Simulation summary

compound  symmetry  system  method  calculated band gap [eV]  expt.
RuPS  #14  -  HSE06  1.33  -
Ag4PtAu  P-3m1  1 + 1 superlattice  HSE06  0.00  -
β-PdCu  -  -  rev-vdW-DF2  0.00  band gap = 0 eV (metallic, no gap)
Mo$_{2}$RhCo  #123  -  HSE06  0.00  -
Ni$_{4}$BC  #164  superlattice with 2/2 periodicity  HSEsol  0.00  -
FeCoRuGe  #166  superlattice with 2/2 periodicity  HISS  0.00  -
CaMgSbH  #187  -  TM  1.22  -
monoclinic ordered PbSnTe₀.₅S₀.₅Se  Cm  2/2 superlattice  HSE06  0.78  -
Pb$_{2}$SeS  #123  superlattice with 1/1 periodicity  r²SCAN  0.56  PbS0.5Se0.5 (alloy, Fm-3m): band gap = 0.33 eV (300 K)
Nb$_{3}$S  #223  -  HSE06  0.00  -
Pt$_{4}$NiCu$_{3}$  #123  -  HSE06  0.00  -
Hf$_{2}$Fe$_{3}$As$_{2}$  #160  -  HSE06  1.42  -
SrAgBiS3  P21/m  -  WC  0.98  -
Ca$_{2}$Sn$_{2}$AsP  #99  -  r²SCAN+D3(BJ)  0.00  -
MoIrCo$_{2}$  #40  -  LDA  0.00  -
CaMgSbI  -  nanosheet  GW (G0W0@r²SCAN)  2.89  -
Zr2Ta2FeCo  P4212  1 + 1 superlattice  AM05  0.00  -
PNCl$_{2}$  #36  -  GW (G0W0@HSE06)  7.87  -
VPt$_{2}$Ga  #194  -  HSE03  0.00  -
WN$_{2}$  #187  -  DSH  1.64  -
ZrTiO$_{4}$  #51  superlattice with 2/2 periodicity  HSE06  3.42  ZrTiO4 (alloy, Pbcn): band gap = 3.65 eV (diffuse reflectance at room temperature)
SrCaAg2AsP  P-3m1  2 + 2 superlattice  MS2  0.00  -
BaPbTi$_{2}$O$_{6}$  #99  superlattice with 1/1 periodicity  PBEsol  1.80  -
Al$_{2}$SeSBrCl  #6  superlattice with 2/2 periodicity  evGW0@r²SCAN  4.61  -